Simulation summary

* Pb3Zr2TiO9 (Pm, #6): PW91 calculated smallest direct gap 2.804 eV
* AgP2NbSe6 (C2, #5): LDA (remark: doubtful: the gap is so narrow that the bands may be crossed or inverted) calculated band gap 0.03 eV
* hexagonal lithium antimonide (P63/mmc, #194): PBE+D3 mean electron effective mass 0.26 electron masses
* MnCoPt4Al2 (R-3m): PBEsol net magnetic moment 0.73 μB per atom
* defect chalcopyrite HgIn2Te4 (I-4, #82): HSE06@PBE calculated band gap 1.14 eV [experimental value: band gap 0.86 eV]
* ZnCd3Se4 (P-43m, #215): PBE mean electron effective mass 0.06 electron masses
* Mo2S3Se, sheet, uniaxially strained by +1.5% along a shortest lattice vector, transverse dimensions unchanged: PET-OMat-S (machine-learned potential) energy relative to the unstrained cell 2.396 meV/atom, uniaxial stress, positive in tension 1.685 N/m
* HfSnS2Se2, sheet, biaxially strained in plane by +3%: LDA work function 6.32 eV
* Na6BiSbO8 (P2, #3): SevenNet-0 (machine-learned potential) volume 13.2 Å³ per atom
* Cs2LiMn3F12 (R-3m, #166): PBE+U net magnetic moment 0.22 μB per atom
* YSb5O12 (R-3m): PBEsol mean electron effective mass 1.29 electron masses
* Lu4O3S3 (Cm, #8): HSE06@PBE calculated smallest direct gap 2.930 eV
* ZnIn2Te4 (I-4), +0.5% biaxial strain in the (001) plane: LDA energy relative to the unstrained cell 0.229 meV/atom, mean in-plane stress, positive in tension 0.248 GPa
* GaAl7 (Cmmm, #65), -3% uniaxial deformation along [010]: PBEsol (remark: doubtful: the k-mesh, or the interpolation on it, may be too coarse) lattice constant a 8.195 Å, lattice constant c 2.860 Å, mean distance to the nearest neighbour 2.748 Å, shortest distance from Al to its first shell of neighbours 2.743 Å, longest distance from Al to its first shell of neighbours 2.876 Å, mean transverse strain 0.841 %
* HgTe (F-43m), on the lattice of CdTe: r2SCANh calculated band gap 0.00 eV [experimental value: unstrained HgTe (F-43m): band gap 0 eV (a semimetal, at an unstated temperature)]
* Fe7Co4Ni3 (Pm): TPSS density of states within about 0.4 eV of the Fermi level 1.002 states/eV per atom, spin polarisation near the Fermi level -42.90 %, largest spin moment on one atom 2.577 μB